DFT results

RuNF$_{2}$ (C222$_{1}$, orthorhombic); DFT-r2SCAN; maximum atomic magnetic moment μ$_{max}$ 0.31 μB; saturation magnetization 0.00 T; energy by which FM order is favored over the best competing order -2 meV per magnetic atom
cesium cobalt oxide (Cs$_{2}$CoO$_{2}$) (C2/c, monoclinic); DFT-r2SCAN; maximum atomic magnetic moment μ$_{max}$ 2.17 μB; saturation magnetization 0.00 T; energy by which FM order is favored over the best competing order -144 meV per magnetic atom
tungsten molybdenum bromide (WMoBr$_{6}$) (P$\bar{3}$1m, trigonal); r²SCAN+U+rVV10; maximum atomic magnetic moment μ$_{max}$ 2.23 μB; saturation magnetization 0.00 T; energy by which FM order is favored over the best competing order -167 meV per magnetic atom
intermetallic FeRh$_{4}$Al$_{3}$ (Im$\bar{3}$m, cubic); DFT-r2SCAN; maximum atomic magnetic moment μ$_{max}$ 3.37 μB; saturation magnetization 0.00 T; Fermi-level spin polarization magnitude 0.0 %; energy by which FM order is favored over the best competing order -90 meV per magnetic atom
manganese palladium phosphide (MnPd$_{5}$P) (P4/mmm, tetragonal); DFT-r2SCAN; maximum atomic magnetic moment μ$_{max}$ 4.26 μB; saturation magnetization 0.52 T; Fermi-level spin polarization magnitude 36 %; energy by which FM order is favored over the best competing order 17 meV per magnetic atom; vs expt.: saturation moment per atom = 0.5714 μB (anti-CeCoIn5-type tetragonal, powder, 2 K, isothermal magnetization)
copper aluminate spinel; DFT-PBE; maximum atomic magnetic moment μ$_{max}$ 0.62 μB; saturation magnetization 0.17 T; Fermi-level spin polarization magnitude 100 %; energy by which FM order is favored over the best competing order 20 meV per magnetic atom
cesium cadmium manganese sulfide (Cs$_{2}$CdMn$_{2}$S$_{4}$) (P4$_{2}$/nnm, tetragonal); r²SCAN+rVV10; maximum atomic magnetic moment μ$_{max}$ 4.16 μB; saturation magnetization 0.00 T; energy by which FM order is favored over the best competing order -105 meV per magnetic atom
bismuth titanium ruthenium oxide (BiTiRuO$_{6}$) (P312, trigonal); DFT-r2SCAN; maximum atomic magnetic moment μ$_{max}$ 1.54 μB; saturation magnetization 0.00 T; energy by which FM order is favored over the best competing order -36 meV per magnetic atom
O3-NaTiO$_{2}$; r²SCAN+U; maximum atomic magnetic moment μ$_{max}$ 0.68 μB; saturation magnetization 0.00 T; energy by which FM order is favored over the best competing order -17 meV per magnetic atom
Ba8Mn13Pd3O40 (P2/m); r²SCAN+U (remark: the magnetic order is undecided); maximum atomic magnetic moment μ$_{max}$ 2.67 μB; saturation magnetization 0.31 T; energy by which FM order is favored over the best competing order -44 meV per magnetic atom
Gd(NH$_{2}$)$_{3}$ (R$\bar{3}$c, rhombohedral); r²SCAN+rVV10; maximum atomic magnetic moment μ$_{max}$ 6.91 μB; saturation magnetization 0.00 T; energy by which FM order is favored over the best competing order -1 meV per magnetic atom
calcium cobalt phosphide (CaCo$_{2}$P$_{2}$) (I4/mmm, tetragonal); DFT-r2SCAN; maximum atomic magnetic moment μ$_{max}$ 0.73 μB; saturation magnetization 0.23 T; Fermi-level spin polarization magnitude 21 %; energy by which FM order is favored over the best competing order 4 meV per magnetic atom; vs expt.: ordered moment = 0.32 μB (for Co, by neutron diffraction, on a powder)